[HSE06] monoclinic ordered In₀.₅Ga₀.₅P (No. 8): calculated maximum bandgap in the neighbourhood of the Fermi energy = 1.995 eV, calculated energy separation between the highest filled and lowest empty states = 1.995 eV; vs observed: In0.5Ga0.5P (alloy, F-43m): band gap 1.9 eV (295 K)
[PBE+D3(BJ)] rhombohedral Hg₂PI (No. 160), two-dimensional structure, 3 layers: mean nearest-neighbor separation = 2.619 Å, distance between the outermost atomic planes = 19.62 Å, average interlayer spacing = 7.696 Å
[PBEsol] AgAl (P-6m2), (11-20) surface, 4.4 Å film (remark: doubtful): DOS near EF (about ±0.2 eV) = 0.513 states/eV per atom
[PET-MAD-S 1.6+D3(BJ) (machine-learned potential)] rhombohedral Sb₂Se₂Te (No. 160): mean atomic volume = 28.9 Å3/atom; vs observed: volume 28.79 Å³/atom (diffraction)